DFT results

When trigonal NbGaF6 (space group P312) (biaxially strained by +1.6% in the (0001) plane) is calculated with HSE03, the calculated VBM–CBM gap is 3.89 eV.
As measured, unstrained WO3 (P4/nmm) has a volume of 13.83 Å³/atom (diffraction). When α-WO3 (space group P4/nmm) (biaxially strained by -3.6% in the (100) plane) is calculated with PBEsol (remark: doubtful: the cell's symmetry or starting geometry may have kept it from a lower structure), the mean atomic volume is 13.5 Å³/atom.
We ran r2SCAN on tetragonal CoCu5 (space group P4/mmm) (+2.25% uniaxial deformation along [001], cell otherwise fixed) and found that its density of states within about 0.2 eV of the Fermi energy is 0.391 states/eV per atom, its spin polarization P close to the Fermi level is -31.96 %, its maximum site-projected spin moment is 1.973 μ_B, its E(ε) − E(0) is 3.766 meV atom⁻¹ and its uniaxial tensile stress (negative in compression) is 4.644 GPa.
We ran r2SCAN on hexagonal Ba4CuAu3 (space group P-6m2) and found that its density ρ is 6.220 g/cm^3, its mean NN distance is 3.076 Å, its a is 4.762 Å, its c-axis lattice parameter is 16.36 Å, its mean bond length at the Cu site for 3-fold coordination is 2.749 Å and its mean bond length at the Au site for 3-fold coordination is 2.749 Å.
When LiKMoO4 (space group I-4) (on the lattice of LiAgMoO4) is calculated with PBEsol, the lowest zone-center optical phonon frequency (negative if imaginary) is -50.29 1/cm, the average ε∞ is 2.760, the static refractive index n(0) averaged over directions is 1.661 and the birefringence (ne − no) is 0.017.
When GeSi5 (space group I-4m2) (-1% uniaxial strain along [110]) is calculated with Tersoff (force field), the mean atomic volume is 20.4 Å³/atom.
Experiment gives Ta2C (P-3m1) a = 3.091 Å (α, hexagonal) and a density of 15 g/cm³. We ran r2SCAN on α-Ta2C (space group P-3m1) and found that its a is 3.111 Å, its c-axis lattice parameter is 4.942 Å, its density ρ is 14.99 g/cm^3 and its mean NN distance is 2.189 Å.
We ran PET-OMat-S+D3(BJ) (machine-learned potential) on monoclinic NaLi3Cu4S4 (space group C2/m) (remark: doubtful: it relaxed to a cell whose proportions differ from the given one's by over 8%) and found that its polycrystalline shear wave velocity is 2.683 km/s and its Debye temperature from elastic constants is 370.7 K.
We ran r2SCAN on monoclinic W2SeS2Te (space group Cm) (-1% uniaxial strain parallel to [001]) and found that its calculated minimum vertical band gap is 0.784 eV.
When monoclinic Y2Cu2Sn (space group P2/m) is calculated with LDA, the density of states within about 0.4 eV of the Fermi energy is 0.669 states/eV per atom.
When cubic RuAl3 (space group Pm-3n) is calculated with PET-OMAD-S (machine-learned potential), the mean atomic volume is 14.3 Å³/atom.
When 3R-MoSe2 (space group R3m) (+0.5% uniaxial strain along [1-100]) is calculated with GFN1-xTB (tight binding), the E(ε) − E(0) is 0.183 meV atom⁻¹ and the uniaxial tensile stress (negative in compression) is 0.582 GPa.
We ran r2SCAN on orthorhombic RhIn2 (space group Cmc2_1) (+1.5% uniaxial strain parallel to [001]) and found that its density of states within about 0.2 eV of the Fermi energy is 0.390 states/eV per atom, its E(ε) − E(0) is 0.868 meV atom⁻¹ and its uniaxial tensile stress (negative in compression) is 0.856 GPa.
We ran PBEsol on rhombohedral FrFeF6 (space group R-3) (constrained to the FrOsF6 lattice) and found that its maximum site-projected spin moment is 2.245 μ_B.
When fluorite-type CrO2 (space group Fm-3m) is calculated with HSE06, the calculated VBM–CBM gap is 1.36 eV.
When rhombohedral Zr2InN (space group R-3m) (constrained to the Ti2InN lattice) is calculated with r2SCAN, the mean NN distance is 2.343 Å and the Zr-site bond length averaged over the 3 nearest neighbours is 2.163 Å.
When Al4AsSb3 (space group P-4m2) (+1% uniaxial strain along [100]) is calculated with PBEsol (remark: without LO-TO splitting), the maximum zone-center phonon frequency (no LO-TO splitting) is 343 1/cm.
When orthorhombic Mn3CoB2 (space group Fmm2) is calculated with r2SCAN, the formation enthalpy is -0.25 eV/atom.
We ran WC on PbAg2S2 (space group P-3m1) (on the lattice of BaAg2S2) and found that its calculated minimum vertical band gap is 0.356 eV.
When Zr2PdN (space group R-3m) (on the lattice of Ti2PdN) is calculated with r2SCAN, the density of states within about 0.2 eV of the Fermi energy is 0.502 states/eV per atom, the average band velocity magnitude at EF is 4.187 10⁵ m/s, the polarization-averaged intraband plasma energy is 4.508 eV, the ωp (basal plane) is 5.135 eV, the ρ × λ (directional average) is 12.02 10⁻¹⁶ Ω m² and the resistivity–mean free path product in the basal plane is 9.262 10⁻¹⁶ Ω m².
We ran HSE06 on trigonal InAl3SbAs3 (space group P3m1) ((10-10) plane strained biaxially by +3%, remaining dimensions unchanged) and found that its lowest zone-center optical phonon frequency (negative if imaginary) is 44.47 1/cm.
We ran PBEsol on ScZn3InO6 (space group R3m) and found that its bulk modulus B0 is 148 GPa.
We ran PET-OMAD-S (machine-learned potential) on Sr2AgZn (space group Amm2) and found that its VRH shear modulus G is 11.78 GPa, its modulus of elasticity (Hill average) is 30.86 GPa, its VRH Poisson's ratio is 0.310, its vL (polycrystal) is 2.990 km/s, its polycrystalline shear wave velocity is 1.570 km/s and its Debye temperature from elastic constants is 167.7 K.
We ran PET-MAD-S 1.6 (machine-learned potential) on rhombohedral CdPb3S3Se (space group R3m) (remark: without LO-TO splitting) and found that its maximum zone-center phonon frequency (no LO-TO splitting) is 243 1/cm.
We ran MACE-MPA-0 (machine-learned potential) on orthorhombic Ge2N2O (space group Cmc2_1) (+3% uniaxial deformation along [010], cell otherwise fixed) and found that its E(ε) − E(0) is 4.853 meV atom⁻¹ and its uniaxial tensile stress (negative in compression) is 3.736 GPa.
We ran PBEsol on monoclinic Ca2MoO5 (space group C2) and found that its Debye temperature from elastic constants is 395.3 K.
We ran LDA on Al8P7As (space group F-43m) and found that its reciprocal of the direction-averaged inverse hole effective mass is 0.316 m₀.
We ran SCAN on monoclinic MoCu (space group P2_1/m) (constrained to the MoAg lattice) and found that its density of states within about 0.2 eV of the Fermi energy is 0.547 states/eV per atom.
When rhombohedral InGa3BP5 (space group R3m) is calculated with LDA (remark: doubtful: the gap is so narrow that the bands may be inverted), the conduction-band effective mass is 0.22 m₀.
We ran r2SCAN on orthorhombic RePd2 (space group Cmcm) (constrained to the ReNi2 lattice) (remark: without LO-TO splitting) and found that its maximum zone-center phonon frequency (no LO-TO splitting) is 367 1/cm.
When Ba2SrGa3 (space group P-1) is calculated with PBEsol, the VRH shear modulus G is 10.58 GPa, the modulus of elasticity (Hill average) is 27.19 GPa, the maximum zone-centre vibrational frequency of the computational cell is 223.7 1/cm, the formation energy referenced to the R-3m phases of BaGa and SrGa is 0.556 meV atom⁻¹, the VRH Poisson's ratio is 0.285 and the vL (polycrystal) is 2.819 km/s.
We ran MACE-MPA-0 (machine-learned potential) on cubic Nb3Co (space group Fm-3m) and found that its lowest zone-center optical phonon frequency (negative if imaginary) is 172.7 1/cm.